Within PBEsol, GeSi2Sn (P-4m2) (+1% (001) biaxial strain) is found to have a modulus of rigidity (Hill average) of 44.69 GPa, an isotropic Young's modulus in the Voigt–Reuss–Hill (VRH) scheme of 109.3 GPa, a C11 of 128.8 GPa, a C12 of 22.39 GPa, a C13 of 45.18 GPa and a C33 of 107.8 GPa. When O2Si (P41212) is measured, the C33 is 42.4 GPa (single crystal, Brillouin scattering), the C44 is 67.2 GPa (Brillouin scattering), the Poisson's ratio is -0.16 (α-cristobalite, average over directions) and the Debye temperature is 475 K (cristobalite, low-temperature limit). When O2Si (amorphous) is measured, the transverse speed of sound is 3764 m/s, or 3.764 km/s (293 K). When O2Si (quartz, P3121) is measured, the longitudinal speed of sound is 6.05 km/s. Within PBE, α-cristobalite O2Si is found to have a C33 of 46.30 GPa, a C44 of 68.72 GPa, a polycrystalline Poisson's ratio ν (Hill average) of -0.159, a longitudinal acoustic velocity (polycrystalline average) of 5.641 km/s, a vt (polycrystal) of 4.254 km/s and a Debye characteristic temperature from elastic data of 548.8 K. Within LDA, the strontium copper selenide SrCu2Se2 (I4/mmm) (remark: doubtful) is found to have an effective mass of electrons of 0.22 mₑ. Experiment gives unstrained B2V (AlB2 type, P6/mmm) a resistivity of 23 μΩ cm. Within PBEsol, hexagonal B2V (ε_[11-20] = +0.75%, uniaxial) is found to have an electron-phonon resistivity at 300 K of 7.7 micro-ohm cm. hexagonal close-packed Mg (-1.5% (0001) biaxial strain) was studied in PBEsol, where its strain perpendicular to the (0001) plane equals 2.263 %. Experimentally, O2Sn (P42/mnm) has a volume of 11.92 Å³/atom (diffraction). Within PBE, rutile O2Sn (P42/mnm) is found to have a mean atomic volume of 13.0 Å³/atom. Within PBE, fluorite-type H2La is found to have a N(E) within ~0.2 eV of EF of 0.327 states/eV per atom and a ⟨vF⟩ of 4.964 10⁵ m/s. HfTiNi2Sn2 intermetallic (P-4m2) was studied in PET-OMAD-S (machine-learned potential), where its vt (polycrystal) equals 2.757 km/s and its Debye characteristic temperature from elastic data equals 350.8 K.